As measured, RbI (Fm-3m) has a zone-centre LO phonon of 3.1513 THz. When rock-salt RbI [Fm-3m] is calculated with r2SCAN, the highest vibrational frequency at Γ including longitudinal-transverse optical splitting is 101 cm⁻¹ and the zone-center LO phonon frequency is 101 cm⁻¹. When double perovskite Sr₂YNbO₆ is calculated with r2SCANh (remark: of the electrons alone, at long wavelengths), the index of refraction is 2.01 and the birefringence is 0.00951. As measured, V3Ir (Pm-3n) has a Debye temperature of 460 K (calorimetric, specific heat). We ran r2SCAN0 on A15 V3Ir [Pm-3n] and found that its Debye temperature is 546 K. As measured, Tl4CdI6 (P4/mnc) has a volume of 37.12 Å³/atom (diffraction). When Tl₄CdI₆ [P4/mnc, tetragonal] is calculated with revTPSS, the volume is 37.2 Å³ per atom. Measurements on NiWO4 (P2/c) find a volume of 10.65 Å³/atom (diffraction). When monoclinic NiWO₄ is calculated with BLYP, the volume is 11.3 Å³ per atom. When SrCd₂Sb₂ [P3̄m1, trigonal] is calculated with r2SCAN, the energy of cohesion is 2.46 eV/atom. When spinel ZnGa₂O₄ [Fd3̄m, cubic] is calculated with r2SCAN, the volume is 10.4 Å³ per atom. Experimentally, ZrMo2 (Fd-3m) has a volume of 18.36 Å³/atom (diffraction). We ran PET-MAD (a learned potential that was trained on r2SCAN), at its own relaxed structure and not DFT's on ZrMo₂ Laves phase and found that its volume is 18.4 Å³ per atom. In experiments on PdSn2 (I41/acd), a = 6.492, c = 24.363 Å (tetragonal, powder XRD). We ran PBEsol on α-PdSn₂ and found that its lattice parameter along the a axis is 6.488 Å and its unit cell dimension c is 24.388 Å. In the lab, GeS2 (P21/c) shows a = 6.695, b = 16.037, c = 11.423 Å (monoclinic layered, single crystal, 300 K, single-crystal X-ray diffraction, on the paper's own axes). We ran optB88-vdW on high-temperature GeS₂ and found that its lattice parameter along the a axis is 6.778 Å, its length of lattice vector b is 16.283 Å, its unit cell dimension c is 11.332 Å and its crystallographic angle β is 90.98 °. When SrSe (Fm-3m) is measured, the electronic permittivity is 4.8 (rock-salt). When NaCl-type SrSe is calculated with revPBE, the ε∞ is 5.02. Measurements on NiO (Fm-3m) find a refractive index of 2.37 (at 671 nm) and a size of the birefringence of 0.003 (at 590 nm, thin layer, single antiferromagnetic domain below Néel temperature, optic axis [111], approximate). When rock-salt NiO (DFT+U geometry obtained with the r2SCAN functional) is calculated with r2SCAN+U with independent particles and G0W0's gap, at long wavelengths, the index of refraction is 2.29 and the birefringence is 0.00181.